With DFT-r2SCAN, we obtain for CeCsS2 in No. 166 an E_f of -2.13 eV/atom.

With r2SCAN+rVV10, we obtain for AgBaTeF in No. 129 an E_f of -2.21 eV/atom.

With r2SCAN+U+rVV10, we obtain for TiCsCl4 in No. 63 an E_f of -2.03 eV/atom.

Experimentally, Bi3AgS5 (C2/m) has a formation enthalpy of -323.4 kJ/mol (298 K, EMF). Calculations on pavonite (Bi3AgS5) with r2SCAN+D4 yield an E_f of -0.40 eV/atom.

With r2SCAN+rVV10, we obtain for Ni2BaGeP in No. 62 an E_f of -0.72 eV/atom.

With DFT-r2SCAN, we obtain for Re2Y5O12 in No. 12 an E_f of -3.18 eV/atom.

With DFT-HSE06, we obtain for BeLiPO4 in No. 7 an E_f of -2.61 eV/atom.

Calculations on CuSr2O2F2 in No. 139 with DFT-r2SCAN yield an E_f of -2.88 eV/atom.

With r2SCAN+rVV10, we obtain for TiRu2Sb in No. 139 an E_f of -0.49 eV/atom.

Calculations on IrSn2CsS6 in No. 162 with DFT-PBE yield an E_f of -0.69 eV/atom.

Experimentally, Zr2La2O7 (Fd-3m) has a formation enthalpy of -4102 kJ/mol (powder, 298 K, high-temperature oxide melt drop solution calorimetry). Calculations on pyrochlore-type Zr2La2O7 with DFT-r2SCAN yield an E_f of -3.80 eV/atom.

With r2SCAN+rVV10, we obtain for ReK2Br2Cl4 in No. 139 an E_f of -1.48 eV/atom.

Calculations on PbK4O3 in No. 4 with DFT-r2SCAN yield an E_f of -1.31 eV/atom.

Experiment gives Mn3Si (Fm-3m) a formation enthalpy of -136.8 kJ/mol, or -0.35451 eV/atom. With DFT-r2SCAN, we obtain for Mn3Si in No. 225 an E_f of -0.20 eV/atom.

Experimentally, BiCl3 (phase not stated) has a formation enthalpy of -379.1 kJ/mol (298 K). With DFT-PBE, we obtain for BiCl3 in No. 62 an E_f of -0.99 eV/atom.

Calculations on MoSBr in F-43m with DFT-r2SCAN yield an E_f of -0.92 eV/atom.